{"compound": "AlB2-type ScB2", "space_group": "P6/mmm", "system": "at 20 GPa", "method": "DFT-PBEsol", "mean density of states in a window of roughly ±0.2 eV centred on EF [states/eV per atom]": 0.290, "mean Fermi speed [10⁵ m/s]": 6.302, "Voigt–Reuss–Hill shear modulus [GPa]": 244.9, "Young's modulus E in the Hill approximation [GPa]": 565.9, "C11 [GPa]": 635.1, "C12 [GPa]": 89.92, "expt.": "ScB2 (P6/mmm) at ambient pressure: Young's modulus 480 GPa (experiment quoted from Levchenko et al.)"}
{"compound": "rock-salt TiC", "space_group": "Fm-3m", "method": "DFT-PBEsol", "mean density of states in a window of roughly ±0.2 eV centred on EF [states/eV per atom]": 0.151, "mean Fermi speed [10⁵ m/s]": 5.580, "direction-averaged ωp [eV]": 3.598, "direction-averaged ρλ [10⁻¹⁶ Ω m²]": 23.51}
{"compound": "δ-TiH2", "space_group": "Fm-3m", "system": "at 3 GPa", "method": "SCAN", "mean density of states in a window of roughly ±0.2 eV centred on EF [states/eV per atom]": 0.532, "mean Fermi speed [10⁵ m/s]": 2.019}
{"compound": "NiAs-type LaI", "method": "DFT-r2SCAN", "mean density of states in a window of roughly ±0.2 eV centred on EF [states/eV per atom]": 0.489, "mean Fermi speed [10⁵ m/s]": 3.810}
{"compound": "Pt", "space_group": "Fm-3m", "system": "at 6 GPa", "method": "PW91", "mean density of states in a window of roughly ±0.2 eV centred on EF [states/eV per atom]": 1.757, "mean Fermi speed [10⁵ m/s]": 4.387, "direction-averaged ωp [eV]": 9.004, "direction-averaged ρλ [10⁻¹⁶ Ω m²]": 3.444, "expt.": "Pt (Fm-3m) at ambient pressure: plasma energy 5.15 eV (Drude fit by eye to infrared optical constants)"}
{"compound": "WSiC2", "space_group": "P-4m2", "method": "r2SCAN+SOC", "mean density of states in a window of roughly ±0.2 eV centred on EF [states/eV per atom]": 0.411}
{"compound": "PtSc", "space_group": "Pm-3m", "system": "on the lattice of ScRu", "method": "DFT-PBEsol", "mean density of states in a window of roughly ±0.2 eV centred on EF [states/eV per atom]": 0.592, "mean Fermi speed [10⁵ m/s]": 7.545, "direction-averaged ωp [eV]": 7.820, "direction-averaged ρλ [10⁻¹⁶ Ω m²]": 6.462}
{"compound": "alpha-Ti", "space_group": "P6_3/mmc", "system": "-2.4% biaxial strain in the (0001) plane", "method": "DFT-PBEsol", "mean density of states in a window of roughly ±0.2 eV centred on EF [states/eV per atom]": 1.063, "mean Fermi speed [10⁵ m/s]": 2.551, "direction-averaged ωp [eV]": 3.806, "unscreened plasma energy in the basal plane [eV]": 3.651, "free-carrier plasma energy in the c direction [eV]": 4.099, "direction-averaged ρλ [10⁻¹⁶ Ω m²]": 11.79, "expt.": "unstrained Ti (P63/mmc): plasma energy 2.52 eV (Drude fit by eye to infrared optical constants)"}
{"compound": "Ga2Zn3", "space_group": "R-3m", "method": "DFT-r2SCAN", "mean density of states in a window of roughly ±0.2 eV centred on EF [states/eV per atom]": 0.332, "direction-averaged ωp [eV]": 10.29, "unscreened plasma energy in the basal plane [eV]": 9.756, "free-carrier plasma energy in the c direction [eV]": 11.29, "direction-averaged ρλ [10⁻¹⁶ Ω m²]": 6.949, "resistivity–mean free path product in the basal plane [10⁻¹⁶ Ω m²]": 7.516}
{"compound": "Ti2AlN", "space_group": "P63/mmc", "system": "+1.2% biaxial strain in the (0001) plane", "method": "WC", "mean density of states in a window of roughly ±0.2 eV centred on EF [states/eV per atom]": 0.468, "total energy per atom referenced to zero strain [meV per atom]": 3.504, "average in-plane normal stress (+ tensile, − compressive) [GPa]": 3.912}
{"compound": "Hf2Pd", "space_group": "I4/mmm", "system": "on the lattice of Hf2Cu", "method": "DFT-r2SCAN", "mean density of states in a window of roughly ±0.2 eV centred on EF [states/eV per atom]": 0.656, "mean Fermi speed [10⁵ m/s]": 4.460, "direction-averaged ωp [eV]": 4.827, "unscreened plasma energy in the basal plane [eV]": 4.727, "free-carrier plasma energy in the c direction [eV]": 5.020, "direction-averaged ρλ [10⁻¹⁶ Ω m²]": 11.64}
{"compound": "bcc Rb", "method": "DFT-PBEsol", "mean density of states in a window of roughly ±0.2 eV centred on EF [states/eV per atom]": 0.892, "mean Fermi speed [10⁵ m/s]": 7.307, "direction-averaged ωp [eV]": 3.805, "direction-averaged ρλ [10⁻¹⁶ Ω m²]": 24.81, "expt.": "plasma energy 3.65 eV (from optical plasma edge, core polarisation neglected)"}